Calculated properties

formula, symmetry, case, functional, remark, result, experiment
MgMnB3O7, Cmme, -, PBE+U, -, magnetization M 0.33 μ_B/atom, -
YNbO4, Cmmm, at 4.5 GPa, GGA-PBEsol, -, mean atomic volume 12.8 Å³ per atom, YNbO4 (C2/c) at ambient pressure: volume = 12.36 Å³/atom (diffraction)
AgAlOSe, "Pmm2, orthorhombic", pressurized to 1.5 GPa, revPBE+D3(BJ), -, mean Fermi speed 5.222 10⁵ m/s, -
ordered Sn0.75Si0.75Ge0.5C, "P3m1, trigonal", "ε = +1% along [1-100], all other strain components zero", rev-vdW-DF2, -, mean nearest-neighbor separation 2.089 angstrom; d_min(C–first shell) 1.797 angstrom; distance from C to its farthest first-shell neighbor 2.105 angstrom, -
rhenium ditelluride, "P-3m1, trigonal", -, HSE06 hybrid DFT, -, calculated E_gap 0.00 eV, -
GeLi2S6W, "R3, rhombohedral", -, PET-OMat-S (machine-learned potential), -, mean atomic volume 20.1 Å³ per atom, -
GaSeTeTl, "P4/mbm, tetragonal", -, MACE-MPA-0 (machine-learned potential), -, formation energy -0.49 eV per atom, -
PbSe2Zn, "P-6m2, hexagonal", pressurized to 1.5 GPa, rev-vdW-DF2, -, relative change in volume ΔV/V0 -6.078 %, -
GeO8Zr3, "I-42m, tetragonal", under biaxial strain of +2.4% in the (001) plane, DFT-LDA, -, "energy difference ΔE with respect to the unstrained lattice 19.31 meV/atom; average in-plane normal stress (+ tensile, − compressive) 11.84 GPa", -
IrNiSi2, "Pmm2, orthorhombic", under biaxial strain of +1% in the (001) plane, PET-OMAD-S (machine-learned potential), -, mean atomic volume 12.6 Å³ per atom, -
CaF2-type nickel disilicide, -, under biaxial strain of +3% in the (111) plane, GGA-PBE, -, mean atomic volume 14.0 Å³ per atom, unstrained NiSi2 (Fm-3m): volume = 13.17 Å³/atom (diffraction)
ordered Ti0.5Zr0.5O2, "R-3m, rhombohedral", -, GGA-PBE, -, harmonic average of the effective mass of holes over crystal directions 0.642 m₀, -
Cd4Pd3, "C2/m, monoclinic", -, GGA-PBE, -, "calculated density 8.635 g cm⁻³; mean nearest-neighbor separation 2.755 angstrom; lattice parameter a 12.74 angstrom; b 4.484 angstrom; c lattice constant 5.454 angstrom; ∠(a, c) of the conventional cell 108.4 deg", -
PbSi7C8, P3m1, -, GFN1-xTB (tight binding), -, lowest ω_opt(Γ) (< 0 if imaginary) 59.46 cm^-1, -
perovskite caesium cadmium fluoride, -, -, DFT-LDA, -, calculated minimum vertical band gap 3.858 eV, -
As2BaCoNi, "I-4m2, tetragonal", -, PW91, -, DOS within ~0.2 eV of EF 0.929 states/eV per atom; spin polarization ratio near the Fermi energy -17.43 %, -
caesium dichloroiodide, "R-3m, rhombohedral", under +1.5% shear between [0001] and [1-100], PBE+D3, -, calculated minimum vertical band gap 2.242 eV, -
Al6CoRu3, "P3m1, trigonal", +1% [1-100] uniaxial strain, GGA-PBEsol, -, DOS within ~0.2 eV of EF 0.508 states/eV per atom; energy difference ΔE with respect to the unstrained lattice 0.780 meV/atom; stress along the uniaxial loading direction (positive for tension) 1.694 GPa, -
Ba2FeNbO6, Amm2, -1% biaxial strain in the (001) plane, GGA-PBE, -, "DOS within ~0.2 eV of EF 0.248 states/eV per atom; spin polarization ratio near the Fermi energy -49.19 %; max. atomic spin moment ms 3.535 μ_B; energy difference ΔE with respect to the unstrained lattice 2.411 meV/atom; average in-plane normal stress (+ tensile, − compressive) -2.338 GPa", -
MoWO6, P4mm, "+2.25% biaxial strain in the (001) plane, other dimensions held", GGA-PBEsol, doubtful: the gap is so narrow that the bands may be crossed or inverted, calculated minimum vertical band gap 0.121 eV, -
O6ScSn2Ta, "Fm-3m, cubic", pressurized to 5 GPa, GGA-PBEsol, -, harmonic average of the effective mass of holes over crystal directions 0.356 m₀, -
CuTi, "Amm2, orthorhombic", -1% [100] uniaxial strain, r2SCAN meta-GGA, -, DOS within ~0.2 eV of EF 0.951 states/eV per atom; energy difference ΔE with respect to the unstrained lattice 0.619 meV/atom; stress along the uniaxial loading direction (positive for tension) -1.188 GPa, -
CaCd2P2, P-3m1, +1% biaxial strain in the (0001) plane, PET-OMat-S (machine-learned potential), -, "energy difference ΔE with respect to the unstrained lattice 1.803 meV/atom; average in-plane normal stress (+ tensile, − compressive) 1.254 GPa", -
zinc-blende HgSe, F-43m, +3% biaxial strain in the (001) plane, GGA-PBEsol, without LO-TO splitting, top zone-centre optical mode 124 cm^-1, unstrained HgSe (F-43m): highest zone-centre phonon = 132 cm⁻¹ (far-infrared reflectivity)